r²SCAN run on ZnInPS (R3m), on the lattice of ZnGaPS (remark: without LO-TO splitting) finished: maximum zone-center phonon frequency (no LO-TO splitting) = 408 cm-1
r²SCAN run on MgLu2GeO6 (R-3) finished: frequency of the lowest Γ-point optical mode (negative values denote imaginary frequencies) = 93.02 cm-1
RS-DDH run on Cs2SnCl4Br2 (I4/mmm) finished: computed minimum direct band gap = 5.027 eV
r²SCAN run on MoWSi2C4 (P3m1) finished: atomic volume = 11.5 Å³/atom
MS-PBEl run on Si3O4 (Pbam) finished: density of states N(E) averaged over approximately E_F ± 0.4 eV = 0.078 states/eV per atom
r²SCAN run on KRbH2F4 (I422), at 8 GPa finished: frequency of the lowest Γ-point optical mode (negative values denote imaginary frequencies) = 42.08 cm-1, average high-frequency dielectric constant = 2.036, zero-frequency electronic refractive index (directional average) = 1.427, optical anisotropy Δn (n_e − n_o) = -0.017
WC run on TaNbRu4Rh2 (P4/mmm) finished: density of states N(E) averaged over approximately E_F ± 0.2 eV = 0.959 states/eV per atom
r2SCAN+SOC run on Ca2ZnAl6 (C2/m) finished: atomic volume = 20.0 Å³/atom
r2SCAN+D3(BJ) run on trigonal selenium (P3121), (10-10) biaxial strain, ε_∥ = -3%, ε_⊥ = 0 finished: E_strained − E_unstrained = 12.48 meV per atom, avg. in-plane stress (+ = tension) = -2.530 GPa
r2SCAN+rVV10+SOC run on AuCd2AlS4 (I-42m) finished: enthalpy of formation = -0.79 eV atom⁻¹
HSE06 run on CaMnSe2O8 (C2/m) finished: frequency of the lowest Γ-point optical mode (negative values denote imaginary frequencies) = 70.89 cm-1
GGA-PBEsol run on CaScCu2Ga2 (P-3m1) finished: elastic stiffness constant C33 = 102.1 GPa, elastic stiffness constant C44 = 32.42 GPa, Poisson's ratio (Voigt–Reuss–Hill average) = 0.231, isotropic aggregate V_P = 4.992 km/s, polycrystalline shear wave velocity = 2.955 km/s, elastic Debye temperature θ_D = 371.6 K
HSE12s run on Nb2AuC (R3m) finished: atomic volume = 14.8 Å³/atom
MACE-MPA-0 (machine-learned potential) run on ScPdAg4 (F-43m) finished: bulk modulus K = 94 GPa
vdW-DF3-opt1 run on AuAlSeS (Pma2) finished: atomic volume = 23.3 Å³/atom
sX-LDA run on Ag4Cd2Si2Se7S (Pm) finished: computed E_g = 1.28 eV
r²SCAN run on Rb2GeSeTe (P21/m) finished: hole eff. mass (directional harmonic avg.) = 0.607 m_0, isotropic shear modulus μ (Hill approximation) = 3.75 GPa, aggregate Young's modulus Y (VRH) = 10.13 GPa, Poisson's ratio (Voigt–Reuss–Hill average) = 0.350, isotropic aggregate V_P = 2.100 km/s
GGA-PBEsol run on La3CdAl3Ge2 (P-62m) (remark: doubtful) finished: e-ph resistivity at 300 K (I ∥ ab) = 91.59 μΩ·cm, ρ_c (phonon-limited, 300 K) = 127.5 μΩ·cm, e-ph coupling constant = 0.418, average distance an electron travels between collisions at 300 K = 4.172 nm
rSCAN run on rocksalt indium monotelluride, biaxially strained by -2.4% in the (111) plane finished: computed E_g = 0.00 eV [experimental value: unstrained InTe (tetragonal TlSe-type, I4/mcm): band gap 0.4 eV (77 K, scanning tunnelling spectroscopy)]
B1WC run on KNaTa2O6 (Fm-3m), -1.5% biaxial strain in the (001) plane finished: computed E_g = 3.52 eV
HSE06+BSE run on LuTaO4 (C2/m) (remark: doubtful) finished: binding energy E_bind of the lowest momentum-direct exciton = 0.782 eV, lowest bright exciton energy = 5.069 eV, refractive index n at 589 nm with electron-hole interaction = 2.049
GGA-PBEsol run on BaSrCaAs2 (Cmc21) finished: bulk modulus K = 32 GPa
PET-MAD-S 1.6 (machine-learned potential) run on Cd2Pb2STe3 (P3m1), on the lattice of Cd2Hg2STe3 finished: frequency of the lowest Γ-point optical mode (negative values denote imaginary frequencies) = -28.93 cm-1
rVV10 run on BiAsSe3 (R3m), external pressure of 1 GPa finished: atomic volume = 26.3 Å³/atom
SG4 run on Cu2ZrSeS2 (Cm) finished: atomic volume = 18.8 Å³/atom
MACE-MPA-0 (machine-learned potential) run on Nb3Rh (Pm-3n), +2% biaxial strain in the (111) plane, other dimensions held finished: E_strained − E_unstrained = 17.54 meV per atom, avg. in-plane stress (+ = tension) = 7.728 GPa
MS1 run on Sc3HfN4 (Cmmm) finished: enthalpy of formation = -2.01 eV atom⁻¹
HSE06 run on rocksalt lead selenide (Fm-3m) finished: computed E_g = 0.80 eV [experimental value: band gap 0.28 eV (300 K)]
r2SCAN+D3(BJ) run on ordered Ga0.875Al0.125S (P3m1) finished: enthalpy of formation = -0.87 eV atom⁻¹
LDA run on Sc3PdN (I4/mcm) (remark: doubtful: it includes the strain energy of another functional's geometry) finished: enthalpy of formation = -1.30 eV atom⁻¹
LDA (VWN) run on YRuZnSi2 (I-4m2) finished: density of states N(E) averaged over approximately E_F ± 0.2 eV = 0.690 states/eV per atom
GGA-PBEsol run on RbHg4P2Bi (R-3m) finished: density of states N(E) averaged over approximately E_F ± 0.2 eV = 0.188 states/eV per atom, isotropic shear modulus μ (Hill approximation) = 12.98 GPa, aggregate Young's modulus Y (VRH) = 34.88 GPa, elastic stiffness constant C11 = 74.52 GPa, elastic stiffness constant C12 = 34.85 GPa, elastic stiffness constant C13 = 19.56 GPa